First-principles data

Crystal; Symmetry; Case; Theory; Remark; Result; measured
K2PtSb2 (100); Cmcm, no. 63; slab thickness = 13.8 Å; PBEsol; doubtful: the cells may differ in a second way, such as a distortion that only some of them made, so their differences needn't come from the stated change; calculated smallest direct gap 0.278 eV; -
Ca2Mg4Zn (0001); R-3m, no. 166; slab thickness = 14.8 Å; LDA; -; surface energy γ 0.64 J m⁻²; -
RbNaHg2Br6; R-3; -; HSE12s+SOC; -; average electron effective mass 0.50 m₀; -
Ti3AlC; Cmcm, no. 63; neutral Ti vacancy (15-fold site), 30-atom cell, μi = μi(pure element); HSE06; doubtful: it includes the strain energy of another functional's geometry; E_f 4.61 eV; -
Hf3S4Se2; P31m, no. 157; two-dimensional (2D) nanosheet, 1-layer; HSE06+D3; -; calculated smallest direct gap 2.545 eV; -
TaIr2Cu; P4/mmm, no. 123; Hf incorporated on the Ta sublattice, on 1 of 8 sublattice sites; LDA; doubtful: it includes the strain energy of another functional's geometry; substitution energy E_sub -1.26 eV; -
RuPdSi4; R-3m, no. 166; neutral Ru vacancy, 24-atom cell, μi = μi(pure element); PET-MAD-S 1.6 (machine-learned potential); -; E_f 2.13 eV; -
Mg2NiO3 (11-20); P-3m1, no. 164; slab thickness = 7.5 Å; r2SCAN+rVV10; -; surface energy γ 2.61 J m⁻²; -
TaSe2; Cmce; sheet, 3 layers; r2SCAN+D3(BJ); -; calculated band gap 0.00 eV; bulk TaSe2 (P63/mmc): band gap = 0 eV (a metal, no gap)
SbSe; C2/m, no. 12; two-dimensional (2D) nanosheet, 1-layer; r2SCAN+rVV10; doubtful: it includes the strain energy of another functional's geometry; formation energy per atom -0.06 eV atom⁻¹; -
NaLiBe2As2 (11-20); P-3m1, no. 164; slab thickness = 5.7 Å; sX-LDA; -; calculated band gap 1.52 eV; -
Ba2HfOS3 (010); Immm, no. 71; slab thickness = 12.4 Å; HSE06; -; calculated band gap 2.32 eV; -
FrLuS2; -; film with its surfaces parallel to the (11-20) planes, approximately 8 Å thick, indexed in the ordered unit cell, with Cs on the outermost Fr sites; r2SCAN; -; E_vac − E_VBM 4.40 eV; -
MgAgCl3; R-3; (11-20) surface, 13.0 Å film; PBEsol; -; electron affinity 4.09 eV; -
Ca2SnO4; Pbam, no. 55; Ir incorporated on the Sn sublattice, on 1 of 4 sublattice sites; HSE06; -; substitution energy E_sub 3.14 eV; -
VPt3SSe7; Pm, no. 6; -; r2SCAN; -; "density of electronic states g(E) within roughly 0.4 eV on either side of the Fermi level 0.278 states/eV per atom; spin polarization near the Fermi level 39.97 %; largest on-site spin moment 1.640 μB"; -
BaSrBi2Cu2S6; Amm2, no. 38; -; optPBE-vdW; -; formation energy per atom -1.07 eV atom⁻¹; -
BiFeO3; R-3c; -; MS-PBEl; -; "density of electronic states g(E) within roughly 0.4 eV on either side of the Fermi level 0.226 states/eV per atom; spin polarization near the Fermi level -39.51 %; largest on-site spin moment 4.125 μB"; BiFeO3 (rhombohedrally distorted perovskite, R3c): ordered moment = 4.11 μB (single crystal, for Fe)
TaNb2Mo3; P4/mmm; (101) surface, 6.1 Å film; HSE06; -; density of electronic states g(E) within roughly 0.2 eV on either side of the Fermi level 0.605 states/eV per atom; -
Ta5Ni8; R-3m; (10-11) surface, 8.1 Å film; r2SCAN; -; work function Φ 4.58 eV; -
Hf2Zr3Se7Te3; Cm, no. 8; -; LDA; -; density of electronic states g(E) within roughly 0.4 eV on either side of the Fermi level 0.239 states/eV per atom; -
ScPdAu4; -; (010) film, about 9 Å thick (on the ordered crystal's own axes), with Zn for the outermost Au; HSE06; -; work function Φ 4.22 eV; -
Ba2Sn3O8 (110); C2/m, no. 12; slab thickness = 17.1 Å; LDA; -; calculated smallest direct gap 2.111 eV; -
HfRuPdGa; I-4m2, no. 119; -; PET-OMAD-S (machine-learned potential); -; bulk modulus B0 182 GPa; -